Within TPSS, Hg3SSeTe (Imm2) (remark: doubtful: it includes the strain energy of another functional's geometry) is found to have an enthalpy of formation of -0.1 eV/atom.

In experiments on Te3Cl2 (P21/c), the formation enthalpy is -154 kJ/mol (298 K, e.m.f. of galvanic cells). tritellurium dichloride (P21/c) was studied in LDA (remark: doubtful: it includes the strain energy of another functional's geometry), where its enthalpy of formation equals -0.4 eV/atom.

Measurements on TlCl (Pm-3m) find a zone-centre TO phonon of 62.8 cm⁻¹ (infrared absorption maximum). Within MS2, B2 thallium monochloride (remark: without LO-TO splitting) is found to have a highest phonon wavenumber at q = 0 (without LO–TO splitting) of 51 1/cm.

Within PBE, ordered InP0.5As0.5 (Cm) (uniaxial [100] strain of +2%) is found to have a unit-cell parameter a of 22.76 angstrom, a b-axis lattice constant of 4.268 angstrom, a unit cell dimension c of 7.450 angstrom, a volumetric mass density of 4.927 g/cm3, a mean nearest-neighbor separation of 2.621 angstrom and a minimum first-shell distance around P of 2.590 angstrom.

Ba3GeO5 (I4/mcm) (+1.5% (001) biaxial strain) was studied in PBE, where its volume per atom equals 18 A^3/atom.

Within PBEsol, ordered Ga0.5Al0.5Bi (P3m1) is found to have a unit-cell parameter a of 4.472 angstrom, a unit cell dimension c of 7.362 angstrom, a volumetric mass density of 6.702 g/cm3, a mean nearest-neighbor separation of 2.742 angstrom, a minimum first-shell distance around Ga of 2.742 angstrom and a maximum first-shell bond length around gallium of 2.747 angstrom.

strontium tin arsenide (SrSn2As2) (R-3m) (-0.8% (0001) biaxial strain) was studied in revPBE+D3(BJ) (remark: without LO-TO splitting), where its highest phonon wavenumber at q = 0 (without LO–TO splitting) equals 200 1/cm.

Within PBE, MgZn2Te3 (P-4m2) (+2.25% shear strain between [100] and [001]) is found to have a directionally averaged hole effective mass (harmonic mean) of 0.300 m₀.

Within LDA, aluminum zirconium oxide (Al2Zr2O7) (C2/m) (external pressure of 12 GPa) is found to have a theoretical smallest valence-to-conduction band gap at the same k-point of 3.321 eV.

In experiments on V2C (Pbcn), the volume is 10.99 Å³/atom (diffraction). V2C (P-3m1) was studied in PET-OMat-S (machine-learned potential), where its volume per atom equals 11 A^3/atom.

Within SevenNet-0 (machine-learned potential), hafnium titanium niobium nitride (HfTi3NbN5) (R3m) is found to have a B0 of 264 GPa.

HfZr2GeO8 (Pm) was studied in PBEsol, where its enthalpy of formation equals -2.9 eV/atom.

Within PBE, cadmium mercury sulfide (Cd2HgS3) (Imm2) (-0.75% (001) biaxial strain) (remark: without LO-TO splitting) is found to have a highest phonon wavenumber at q = 0 (without LO–TO splitting) of 285 1/cm.

platinum nickel silicide (PtNi3Si4) (Pm) (+1.5% (001) biaxial strain) was studied in PBEsol, where its volume per atom equals 13 A^3/atom.

A free-standing 2D crystal of Ga3TeSeS (+3% equibiaxial in-plane strain) was studied in r²SCAN, where its theoretical smallest valence-to-conduction band gap at the same k-point equals 1.703 eV.

Within SevenNet-0 (machine-learned potential), Ge3Sn (R3m) is found to have a volume per atom of 27 A^3/atom.

Within PET-OMat-S (machine-learned potential), alpha-pentatantalum trisilicide (+0.8% (001) biaxial strain) is found to have an energy relative to the unstrained structure of 2.514 meV/atom and a mean in-plane stress σ∥ (positive = tensile) of 3.159 GPa.

As measured, unstrained NiAl (CsCl structure, Pm-3m) has a band gap of 0 eV (metallic, no gap). Within WC, beta-nickel monoaluminide (-1.6% (110) biaxial strain) is found to have a theoretical band gap Eg of 0.0 eV.

LiNbO3-type zinc tin trioxide (R3c) (uniaxial [11-20] strain of -1%) was studied in rigid-ion Morse (force field), where its energy relative to the unstrained structure equals 0.873 meV/atom and its uniaxial stress σ (positive in tension) equals -2.514 GPa.

Within PBE, the Zr-Os-Fe-Ga compound Zr6Os6FeGa16 (Fm-3m) is found to have a maximum local spin moment of 1.390 μB.

Within PW91, Li2TaNbO6 (R-3) (+1% uniaxial strain along [1-100]) (remark: doubtful) is found to have a directionally averaged hole effective mass (harmonic mean) of 1.843 m₀.

Within Vashishta (force field), silicon(IV) oxide (Fd-3m) (uniaxial [111] strain of -1.2%) is found to have a lowest optical phonon frequency at Γ (imaginary shown as negative) of -160.9 1/cm.

Within PBE, CdZn5S5Se (P3m1) is found to have a unit-cell parameter a of 3.930 angstrom, a unit cell dimension c of 19.39 angstrom, a volumetric mass density of 4.345 g/cm3, a mean nearest-neighbor separation of 2.380 angstrom, a minimum first-shell distance around Se of 2.442 angstrom and a maximum first-shell bond length around selenium of 2.475 angstrom.

ZrSi4GeN8 (I-4) (+0.8% biaxial strain in the (001) plane) was studied in GFN1-xTB (tight binding), where its theoretical band gap Eg equals 2.1 eV.